Computed values

crystal, space group, case, measured, functional, average volume per atom [Å^3/atom]
AlPO4, I-4, -, volume 12.94 Å³/atom (diffraction), GGA-PBEsol, 16
PdWGe, P-62m, -, -, GGA-PBE, 15
InGaPAs, R3m, +0.75% uniaxial strain along [11-20], -, MACE-MPA-0 (machine-learned potential), 25
Na2Hf3Cl8, R3m, +3% biaxial strain in the (11-20) plane, -, GGA-PBEsol, 23
face-centered cubic cobalt metal, -, -, volume 11.17 Å³/atom (diffraction), r²SCAN, 11
Ge4Si, I-4m2, -, -, GFN1-xTB (tight binding), 24
Pb4HgPd, I422, -1% uniaxial strain parallel to [001], -, optB88-vdW, 27
Ba2Si, Fm-3m, +1.5% biaxial strain in the (001) plane, -, CHGNet 0.3.0+D3(BJ) (machine-learned potential), 41
MgZn2O3, Cm, -, -, GGA-PBEsol, 12
AlGaO3, I4/mcm, -, -, GGA-PBEsol, 9
AgCoGdB2, I-4m2, at 8 gigapascals, -, GGA-PBEsol, 12
B2 cobalt monoaluminide, Pm-3m, +2% isotropic strain within the (001) plane, -, GGA-PBE, 12